DFT results

Ba2 Bi2 Zn1 (space group Ibam, orthorhombic); r²SCAN+rVV10; volume 37 Å³ per atom; vs experiment: volume 36.96 Å³/atom (200 K, diffraction)
B4 Pa2 Ru5 (space group Fmmm, orthorhombic); DFT-r2SCAN; volume 14 Å³ per atom
copper trifluoride (space group R-3c, rhombohedral); r²SCAN+rVV10; volume 11 Å³ per atom
Al2 Be2 Fe1 (space group I4/mmm, tetragonal); DFT-PBE; volume 12 Å³ per atom